First-principles data

Crystal; Symmetry; System; Theory; Remark; Result; measured
TlCuF4; R-3m; -; revTPSS; -; "density of states within about 0.2 eV of the Fermi level 0.569 states/eV per atom; spin polarisation near the Fermi level -76.55 %; largest spin moment on one atom 0.424 μB"; -
SnCdO3; R32; biaxial ε∥ = -1.5%, (0001) plane; r²SCAN; doubtful; hole mass (harmonic mean over directions) 1.531 m_e; -
GaIn5Sb6; C2/m; -; GGA-PBE; doubtful; density of states within about 0.4 eV of the Fermi level 0.557 states/eV per atom; -
FeLi2P2Te6; P312; -; GGA-PBEsol; -; volume 25.1 Å³/atom; -
Ti2HfBa3O9; P4/mmm; P = 6 GPa; GGA-PBEsol; doubtful; hole mass (harmonic mean over directions) 1.115 m_e; -
PtLiF6; R-3; uniaxially strained by +1% along [0001], zero transverse strain; AM05; -; density of states within about 0.2 eV of the Fermi level 0.945 states/eV per atom; -
ZrSi; Fm-3m; -; GGA-PBEsol; -; formation energy -0.77 eV/atom; ZrSi (phase not stated): formation enthalpy -154.81 kJ/mol (298 K)
VMo2WSe8; P-6m2; -; rVV10; -; "density of states within about 0.4 eV of the Fermi level 0.178 states/eV per atom; spin polarisation near the Fermi level -22.80 %; largest spin moment on one atom 0.812 μB"; -
NbTaAsP; P3m1; shear strain of +2.4% between the [11-20] and [0001] directions; MACE-MPA-0 (machine-learned potential); -; "energy relative to the unstrained cell 4.163 meV/atom; shear stress 3.404 GPa"; -
AgLiB2C2; P-3m1; -; GGA-PBE; -; density of states within about 0.2 eV of the Fermi level 0.089 states/eV per atom; -
ZrSnF6; -; 2D slab; HSE06@PBE; -; ionization energy 7.80 eV; -
HfSnO4; C2/m; -; GGA-PBE; -; volume 14.3 Å³/atom; -
VHfN2; P4/mmm; treated as non-magnetic; LDA; doubtful: it includes the strain energy of another functional's geometry; energy relative to the ferromagnetic start -55.78 meV per V atom; -
Au2Ge2S5; P-3m1; -; PW91; doubtful; density of states within about 0.2 eV of the Fermi level 0.520 states/eV per atom; -
TiVCN; P4/mmm; on the lattice of TiNbCN; r²SCAN; -; "density of states within about 0.2 eV of the Fermi level 0.616 states/eV per atom; mean Fermi velocity 4.241 10⁵ m/s"; -
AlIn2Sb3; P-3m1; -; GGA-PBE; -; density of states within about 0.2 eV of the Fermi level 0.623 states/eV per atom; -
BeSO4; I-4; -; HSE06@PBE; -; calculated smallest direct gap 9.238 eV; -
wurtzite ZnTe; -; -; Stillinger-Weber (force field); -; volume 28.4 Å³/atom; volume 27.59 Å³/atom (diffraction)
NaNCO; R3m; [0001] axis strained uniaxially by +1.6%; LDA; -; calculated smallest direct gap 4.485 eV; -
Y2SSe2; P-6m2; -1% biaxial strain in the (0001) plane; GGA-PBEsol; -; volume 28.4 Å³/atom; -
Sn3STe2; P-3m1; [0001] axis strained uniaxially by +2%; GGA-PBEsol; -; volume 28.6 Å³/atom; -
Co3Lu2Si5; Ibam; -; GGA-PBE; -; "lattice constant a 9.429 Å; lattice constant b 11.24 Å; lattice constant c 5.440 Å; density 7.687 g/cm³; mean distance to the nearest neighbour 2.380 Å"; -
MoSnS2Se2; P3m1; -; LDA; doubtful; density of states within about 0.2 eV of the Fermi level 0.230 states/eV per atom; -
ordered Sn0.75Ge0.25O2; Pmmm; -; LDA; -; mean electron effective mass 0.16 m_e; -